Simulation summary

Compound	Space group	System	Method	Remark	Result	observed
GaAl2P3	P3m1	(11-20) surface, 3.9 Å film	DFT (PBE)	doubtful: it includes the strain energy of another functional's geometry	surface energy per unit area 0.7 J m⁻²	-
rhombohedral Sb2Te3	-	2D form, 3-layer stack	MACE-MPA-0+D3(BJ) (machine-learned potential)	-	cleavage energy Ecl 0.5 J m⁻²	-
1T-HfSe2	P-3m1, trigonal	Nb at the Hf position, 1 out of 9	DFT-LDA	doubtful	total spin magnetic moment of the cell 0.040 Bohr magnetons; highest spin moment of any atom 0.016 Bohr magnetons	-
In2TeSe	Cm	sheet, 1 layer	PBE+D3(BJ)	doubtful	electron affinity 4.1 eV	-
Ni2AsSb	P-6m2	(11-20) surface, 9.4 Å film	DFT (PBE)	-	DOS near EF (about ±0.2 eV) 0.630 states/eV per atom	-
(11-20) PdNi2 surface	P-3m1, trigonal	d_slab = 3.9 Å	DFT (PBEsol)	-	mean nearest-neighbor separation 2.383 angstrom; slab thickness between the outermost nuclei 2.733 angstrom; shortest interatomic distance d_min 2.245 angstrom	-
(110) NbNO surface	I41md, tetragonal	d_slab = 7.0 Å	DFT (PBE)	-	mean nearest-neighbor separation 1.873 angstrom; slab thickness between the outermost nuclei 5.857 angstrom; shortest interatomic distance d_min 1.842 angstrom	-
wurtzite AlAs	-	neutral Al-site vacancy, 72-atom host supercell	r²SCAN+D4	doubtful	total spin magnetic moment of the cell 0.499 Bohr magnetons; highest spin moment of any atom 0.088 Bohr magnetons	-
ordered MoS1.5Se0.5	P-6m2, hexagonal	Nb at the Mo position (site 1 of 3), 1 out of 12	PBE+D3(BJ)	-	energy of substitution -0.4 eV	-
(110) ordered Zr0.5Ti0.5O2 surface	C2/m, monoclinic	d_slab = 10.9 Å	DFT (PBEsol)	-	electron affinity 4.0 eV	-
InN	-	-	DFT (PBE)	-	volume 16 Å³ per atom	volume = 15.39 Å³/atom (diffraction)
Zr2CN	P4/mmm, tetragonal	neutral N-site vacancy, 32-atom supercell, referenced to the pure elements	MACE-MPA-0 (machine-learned potential)	-	energy of formation 3.6 eV	-